Simulation summary

When CaB<sub>2</sub>C<sub>16</sub> [Cm, no. 8] (nonmagnetic calculation) is calculated with r2SCAN, the volume is 11.5 Å³/atom.
When Cs4Cd2GeSiTe8 [Pca21] is calculated with r²SCAN+rVV10, the shear modulus is 9 GPa and the Young's modulus is 22 GPa.
When Sc<sub>2</sub>Ti<sub>4</sub>O<sub>11</sub> [Cc, no. 9] is calculated with r2SCAN, the volume is 10.8 Å³/atom.
When the (22-1) facet of Nb<sub>19</sub>Ge<sub>5</sub> [P2/m, no. 10] is calculated with r2SCAN, the work function is 3.81 eV.
We ran r²SCAN+rVV10 on K<sub>2</sub>AgInP<sub>2</sub> [Ibam, no. 72] and found that its energy of formation is -0.42 eV/atom.
When BeNiO<sub>3</sub> [P6<sub>3</sub>/mmc, no. 194] is calculated with r²SCAN+U, the density is 4.18 g/cm³ and the energy above competing phases is 148 meV/atom.
We ran r2SCAN on CsAgCuTaTe<sub>4</sub> [Ama2, no. 40] and found that its energy of formation is -0.58 eV/atom.
We ran PBEsol+DMFT at 600 K with no U on the anions, paramagnetic, at long wavelengths on spinel MnRh<sub>2</sub>O<sub>4</sub> (double counting: following, bands: pbesol, kelvin: 600, wavelength: 633) and found that its long-wave refractive index by DMFT is 2.73.
When Li12MgZn12In4Ge16 [I-43m] is calculated with r2SCAN, the least plasma energy over polarisations is 4.49 eV, the ratio of the second-greatest to the greatest of the three principal plasma energies is 1, the share of sunlight that a flat surface absorbs is 36 %, the transmittance of daylight through a film 10 nm thick is 75 %, the plasmonic quality −ε1/ε2 at 633 nm is 1.75 and the reflectance at 633 nm is 70 %.
We ran HSE06 on alpha-PbO and found that its calculated least direct gap is 3.21 eV. In experiments on PbO (P4/nmm), the smallest direct gap is 2.84 eV (300 K, optical absorption).
We ran HSE06 on Na<sub>2</sub>NiC<sub>6</sub> [P4/mmm, no. 123] and found that its calculated least direct gap is 2.98 eV, its density is 2.28 g/cm³ and its energy above competing phases is 767 meV/atom.
We ran r2SCAN on CoHf2NbS6 [R-3] (wavelength: 633, thickness: 10) and found that its reflectance at 633 nm is 34 %, its plasmonic quality −ε1/ε2 at 633 nm is 0.00, its lightness L* is 63, its redness a* is 0.00, its yellowness b* is 5 and its chroma C* is 5.
We ran r²SCAN+rVV10 on ordered Mg<sub>0.25</sub>Zn<sub>0.75</sub>Sb [P2<sub>1</sub>, no. 4] and found that its energy of formation is -0.12 eV/atom.
We ran r²SCAN+U on Ni<sub>2</sub>O<sub>3</sub> [R-3c, no. 167] and found that its energy of formation is -0.94 eV/atom. Experimentally, Ni2O3 (phase not stated) has a formation enthalpy of -489.5 kJ/mol.
We ran r²SCAN+rVV10 on Be<sub>5</sub>SiAs<sub>2</sub>Se<sub>4</sub> [P-4m2, no. 115] and found that its energy of formation is -0.72 eV/atom.
When Mg<sub>2</sub>GeSe<sub>3</sub> [Imm2, no. 44] is calculated with HSE06, the calculated least direct gap is 1.84 eV and the calculated band gap with spin-orbit coupling is 1.61 eV.